r²SCAN predicts that ScIrCoGe (space group F-43m) (at 5 GPa) has a lattice parameter a of 6.080 angstrom, a ρ of 10.89 g/cc, a mean nearest-neighbor separation of 2.633 angstrom, a minimum distance from Ge to its nearest neighbors of 2.633 angstrom, a maximum first-shell Ge–neighbour separation r_max of 2.633 angstrom and a relative volume change of -2.655 %.
r²SCAN gives UVC2 (space group Pnma) a lattice parameter a of 5.550 angstrom, a lattice parameter b of 3.192 angstrom, a cell length c of 10.74 angstrom, a ρ of 10.93 g/cc, a mean nearest-neighbor separation of 2.148 angstrom and a minimum distance from C to its nearest neighbors of 2.057 angstrom. Experimentally, it has a = 5.523, b = 3.25, c = 10.714 Å (on the paper's own axes).